HSE06 run on Sc2SnGeO5 [P3m1, trigonal] finished: E_onset (α = 10 μm⁻¹) = 0.510 eV, R(589 nm) = 23.70 %, optical constant n at 589 nm = 2.631, extinction coefficient at 589 nm = 0.780, optical constant n at 193 nm = 2.358, extinction coefficient at 193 nm = 1.658
GW (G₀W₀@PBEsol) run on Na2RbAsF6 [Fm-3m, cubic] finished: E_onset (α = 10 μm⁻¹) = 5.535 eV, R(589 nm) = 3.178 %, optical constant n at 589 nm = 1.434, extinction coefficient at 589 nm = 0.000, optical constant n at 193 nm = 1.585, extinction coefficient at 193 nm = 0.167
PBEsol run on Fr3KBrCl3 [Amm2, orthorhombic] finished: E_onset (α = 10 μm⁻¹) = 5.207 eV, R(589 nm) = 7.334 %, optical constant n at 589 nm = 1.743, extinction coefficient at 589 nm = 0.000, optical constant n at 193 nm = 2.097, extinction coefficient at 193 nm = 0.462
PBEsol run on CsMg3ZnPAs2 [Pmm2], -1% biaxial strain in the (010) plane finished: E_onset (α = 10 μm⁻¹) = 2.283 eV, R(589 nm) = 33.30 %, optical constant n at 589 nm = 3.693, extinction coefficient at 589 nm = 0.351, optical constant n at 193 nm = 0.978, extinction coefficient at 193 nm = 1.955
LDA run on lanthanum lead iodide La2PbI2 [R-3m, rhombohedral], +1% (001) biaxial strain finished: E_onset (α = 10 μm⁻¹) = 0.610 eV, R(589 nm) = 26.55 %, optical constant n at 589 nm = 2.283, extinction coefficient at 589 nm = 1.286, optical constant n at 193 nm = 1.020, extinction coefficient at 193 nm = 1.718
r2SCAN+D3(BJ) run on Ge2O3H2 [R-3] finished: E_onset (α = 10 μm⁻¹) = 5.650 eV, R(589 nm) = 7.242 %, optical constant n at 589 nm = 1.736, extinction coefficient at 589 nm = 0.000, optical constant n at 193 nm = 2.152, extinction coefficient at 193 nm = 0.471
r2SCANh run on InS [Pnnm], +1.12% shear strain between [010] and [100] finished: E_onset (α = 10 μm⁻¹) = 2.819 eV, R(589 nm) = 24.86 %, optical constant n at 589 nm = 2.989, extinction coefficient at 589 nm = 0.000, optical constant n at 193 nm = 2.008, extinction coefficient at 193 nm = 2.024
GAM run on SO2 (sulfur dioxide) [P42/mbc, tetragonal] finished: E_onset (α = 10 μm⁻¹) = 4.669 eV, R(589 nm) = 10.71 %, optical constant n at 589 nm = 1.973, extinction coefficient at 589 nm = 0.000, optical constant n at 193 nm = 2.105, extinction coefficient at 193 nm = 0.965 [measured: SO2 (Aea2): refractive index 1.48 (film, at 670 nm, 85 K, two-angle laser interferometry)]